First-principles data

Task: estimate the DFT (LDA) result for the point defect Sb(Ca) in calcium molybdenum oxide CaMoO₃ [Pnma, #62] (25% Sb).
Answer: density of states within about 0.4 eV of the Fermi level 0.480 states/eV per atom

Task: estimate the DFT-r2SCAN result for a neutral Pb vacancy (site 1 of 5) in Pb5S3SeTe [Imm2] (30-atom cell, from the pure elements).
Answer: formation energy 2.15 eV

Q: What does DFT-HSE06 give for the point defect In(Pt) in MnP-type PtSi (1 in 16)?
A: The density of states within about 0.4 eV of the Fermi level is 0.208 states/eV per atom.

Q: What does DFT-PBEsol give for the point defect V(Fe)× in Fe-Pt-Ni compound Fe₄PtNi₃ [P4/mmm, #123] (32-atom cell)?
A: The density of states within about 0.4 eV of the Fermi level is 0.896 states/eV per atom, the spin polarisation near the Fermi level is -30.16 %, the net spin moment of the cell is 48.8 μB and the largest spin moment on one atom is 2.793 μB.

Task: estimate the DFT-PBEsol result for a neutral Mo-on-Ga antisite in MoGaO4 [I41md] (36-atom cell) (remark: doubtful).
Answer: density of states within about 0.4 eV of the Fermi level 0.431 states/eV per atom, spin polarisation near the Fermi level 2.85 %, net spin moment of the cell 1.008 μB and largest spin moment on one atom 0.708 μB

Task: estimate the DFT-PBEsol result for the point defect Li(Si) in gamma-Ni₂SiO₄ (1 in 4).
Answer: net spin moment of the cell 13 μB and largest spin moment on one atom 1.466 μB

Q: What does WC give for the (112̄0) facet of Ag-Cu-Al compound Ag₂CuAl₂ [R3m, #160] (8.6 Å film) (remark: doubtful: it includes the strain energy of another functional's geometry)?
A: The surface energy is 1.32 J/m².

Q: What does DFT-PBEsol give for the (100) facet of Sc₅SiSe₄ [I4/m, #87] (12.8 Å film)?
A: The density of states within about 0.2 eV of the Fermi level is 0.559 states/eV per atom.

Q: What does DFT-PBEsol give for the (11-20) surface of MoRu2Co [P-6m2] (6.7 Å film)?
A: The density of states within about 0.2 eV of the Fermi level is 1.145 states/eV per atom, the spin polarisation near the Fermi level is -22.36 % and the largest spin moment on one atom is 1.716 μB.

Q: What does vdW-DF2 give for the (100) facet of hafnium nickel silicide HfNiSi₃ [Cmmm, #65] (7.7 Å film)?
A: The density of states within about 0.2 eV of the Fermi level is 0.375 states/eV per atom.

Task: estimate the PET-MAD-S 1.6 (machine-learned potential) result for a neutral Te vacancy (site 2 of 2) in Ge3SSeTe [P1] (36-atom cell, from the pure elements).
Answer: formation energy 1.36 eV

Q: What does DFT-r2SCAN give for the Mg-Zr-Sc-Sn compound MgZr₃Sc₃Sn [Pm, #6]?
A: The formation energy is -0.19 eV per atom.

Q: What does DFT-HSE06 give for the (112̄0) facet of Ni-Ag-In compound Ni₂AgIn₂ [P3m1, #156] (6.4 Å film)?
A: The density of states within about 0.2 eV of the Fermi level is 0.442 states/eV per atom.

Experimentally, PtTe (R-3m) has a = 3.953, c = 19.794 Å (single crystal, 200 K, single-crystal X-ray diffraction).
Task: estimate the r²SCAN+rVV10 result for the platinum telluride PtTe [R3̄m, #166].
Answer: lattice constant a 3.966 Å and lattice constant c 20.20 Å

Q: What does DFT-r2SCAN give for the (001) facet of RbSb₂Se₄ [P1̄, #2] (9.3 Å film)?
A: The ionization energy is 5.25 eV.

Q: What does TM give for the point defect Pb(In) in wolframite-type InVO₄ (1 in 4) (remark: doubtful: it includes the strain energy of another functional's geometry)?
A: The substitution energy is 1.98 eV.